Zn3Al (space group C2/m) | r2SCAN | average volume per atom: 15 Å3/atom
tetragonal ScZrSi2As2 (space group P4mm, No. 99) | LDA | ΔH_f: -0.8 eV/atom
tetragonal La6Ti3O2 (space group I4/mmm, No. 139) | r2SCAN | density of states within about 0.4 eV of the Fermi energy: 1.071 states/eV per atom
TiZr2Ru (space group I4/mmm) | PBEsol | ΔH_f: -0.3 eV/atom
cubic ZrZnCoAl (space group F-43m, No. 216) | PBEsol | bulk elastic modulus: 149 GPa
zinc-blende CdS (space group F-43m) | r2SCAN | bulk elastic modulus: 61 GPa [measured: CdS (P63mc): bulk modulus 62 GPa]
SrZrAu2 (space group P4/mmm) | PET-OMat-S (machine-learned potential) (remark: without LO-TO splitting) | ω_max(Γ): 148 cm-1
orthorhombic NbRu2CN2 (space group Amm2, No. 38) | HSE06 (remark: doubtful: it includes the strain energy of another functional's geometry) | ΔH_f: 0.1 eV/atom
trigonal Ta2CO (space group P3m1, No. 156) | r2SCAN | electron-phonon resistivity at 300 K: 58 μΩ·cm
hexagonal BaNi3Li2 (space group P6/mmm, No. 191) | rev-vdW-DF2 | average volume per atom: 16 Å3/atom
tetragonal ZrZn5Ga (space group P4/mmm, No. 123) | SevenNet-0 (machine-learned potential) (remark: doubtful: it relaxed to a cell whose proportions differ from the given one's by over 8%) | isotropic shear modulus μ (Hill approximation): 15.29 GPa | Hill-averaged Young's modulus: 43.09 GPa | C11: 95.35 GPa | C12: 87.97 GPa | C13: 63.99 GPa | C33: 95.76 GPa
rhombohedral BeZn4S4Te (space group R3m, No. 160), [11-20] axis strained uniaxially by -3.6% | HISS | average volume per atom: 20 Å3/atom
Ag3Al2GaO6 (space group C2/m) | MACE-MPA-0 (machine-learned potential) | ΔH_f: -1.9 eV/atom
tetragonal Ca2CuInS4 (space group I-42m, No. 121) | LDA | effective mass of electrons: 0.22 m_0
cubic Ca2VO4 (space group Fd-3m, No. 227) | PBEsol+SOC | density of states within about 0.4 eV of the Fermi energy: 0.429 states/eV per atom | highest spin magnetic moment among all atomic sites: 0.902 μB | largest absolute orbital contribution to an atom's magnetic moment: 0.028 μB
monoclinic Cd5S4Se (space group Cm, No. 8), [010] axis strained uniaxially by +1.5% | r2SCAN | E_strained − E_unstrained: 0.858 meV atom⁻¹ | uniaxial stress σ (positive in tension): 0.702 GPa
Al3GaSb3P (space group R3m) | TASK | directional harmonic mean hole mass ⟨1/m_h*⟩⁻¹: 0.222 m_0
trigonal MgZn5O6 (space group P-3m1, No. 164), at 12 gigapascals | r2SCAN | average volume per atom: 9 Å3/atom
rhombohedral Hf3C2 (space group R3m, No. 160) | v2-sregTM | density of states within about 0.2 eV of the Fermi energy: 0.587 states/eV per atom
C15 TaCr2, [111] axis strained uniaxially by +1% | MN12-SX | density of states within about 0.2 eV of the Fermi energy: 0.484 states/eV per atom
monoclinic Au2Pd2In (space group C2/m, No. 12) | SevenNet-l3i5 (machine-learned potential) | isotropic shear modulus μ (Hill approximation): 22.86 GPa | Hill-averaged Young's modulus: 64.67 GPa | Poisson's ratio ν_H in the Hill approximation: 0.414 | isotropic aggregate V_P: 3.384 km/s | transverse wave speed c_T in a polycrystalline solid: 1.295 km/s | θ_D from elastic constants: 168.2 K
monoclinic LaSeS (space group Cm, No. 8) | r²SCAN+SOC | mixing enthalpy with respect to Immm LaSe2 and Immm LaS2: 15.32 meV atom⁻¹
BaSrAl2Ga2O8 (space group P-3) | r2SCAN | highest Γ-point phonon frequency of the simulation cell: 907.6 cm-1
orthorhombic ZnMg3SeTe3 (space group Pmm2, No. 25) | PBEsol | ΔH_f: -0.8 eV/atom